First-principles data

At the r²SCAN level, Ta [#229] (-1.5% biaxial strain in the (111) plane, other dimensions held) shows a DOS within ~0.2 eV of EF of 1.245 states/eV per atom, an average Fermi velocity of 6.317 10⁵ m/s, a polarization-averaged intraband plasma energy of 9.141 eV, a basal-plane Drude plasma energy ħω_p of 9.147 eV, a Drude ħω_p (c-axis component) of 9.130 eV and a product of resistivity and electron mean free path, averaged over directions of 4.207 10⁻¹⁶ Ω m². In the lab, unstrained Ta (Im-3m) shows a plasma energy of 7.2 eV (295 K, Drude fit) and a plasma energy of 6.2 eV.
According to GGA-PBEsol, Ta2Ru [#164] (remark: without LO-TO splitting) has a highest optical phonon frequency at Γ of 206 1/cm.
At the GGA-PBEsol level, Ag2CuAl3 [#164] (remark: without LO-TO splitting) shows a highest optical phonon frequency at Γ of 280 1/cm.
At the r²SCAN level, β-MgAgSb [P4/nmm] (+2.25% biaxial strain in the (100) plane) shows a c-axis length of 7.042 angstrom, a theoretical density of 6.169 g/cc, an average nearest-neighbor distance ⟨dNN⟩ of 2.924 angstrom, a smallest first-neighbour distance of silver of 2.928 angstrom and a strain component in the direction normal to (100) of -1.775 %.
According to r²SCAN, CaMg2AsP [#156] (3 + 3 superlattice) has a lattice thermal conductivity (κxx + κyy + κzz)/3 at room temperature of 5.157 W m-1 K-1, a κL perpendicular to c at room temperature of 6.129 W m-1 K-1, a κL along the c axis at room temperature of 3.214 W m-1 K-1 and an average lattice thermal conductivity of the isotopically pure crystal at room temperature of 5.231 W m-1 K-1.
According to HSE, TiPd2Cu [I4/mmm] (on the lattice of HfPd2Cu) has a DOS within ~0.2 eV of EF of 0.427 states/eV per atom and an average Fermi velocity of 4.770 10⁵ m/s.
According to HSE, B4PAsSb2 [#160] has a computed band gap Eg of 1.10 eV.
At the r²SCAN level, TiMoSi [Ima2] shows a formation enthalpy of -0.58 eV/atom.
At the GGA-PBEsol level, InGaZnO4 [#160] (-1.5% uniaxial strain along [11-20]) (remark: doubtful) shows a mean clamped-ion dielectric constant of 4.614 and a long-wavelength refractive index n∞ averaged over polarisation directions of 2.148. Experimentally, unstrained InGaZnO4 (phase not stated) has an electronic permittivity of 3.6.
According to SOGGA11, K2HgSe2 [#139] has a hole conductivity effective mass (directional harmonic mean) of 1.361 m₀.
At the optB88-vdW level, Zr2Nb2CO3 [Cmmm] (on the lattice of Zr2Nb2CN3) shows a DOS within ~0.2 eV of EF of 0.470 states/eV per atom.
According to AM05, LaOH [#166] has a volume of 15.3 Å³ per atom.
According to GGA-PBEsol, CdHgZn4S4Se2 [#8] (remark: doubtful) has a mean clamped-ion dielectric constant of 7.394 and a long-wavelength refractive index n∞ averaged over polarisation directions of 2.719.
According to r²SCAN+D3(BJ), Sn3S2Se4 [#164] (+4.5% biaxial strain in the (0001) plane, other dimensions held) has a strain energy of 42.62 meV/atom and a mean in-plane stress σ∥ (positive = tensile) of 5.432 GPa.
According to DD-r²SCANH+SOC, Lu2Se3 [#167] has a computed Eg (direct) of 3.386 eV.
At the GGA-PBEsol level, SrNa2SiS3Se [#8] shows a transverse wave speed cT in a polycrystalline solid of 2.409 km s⁻¹ and an elastic Debye temperature θD of 282.2 K.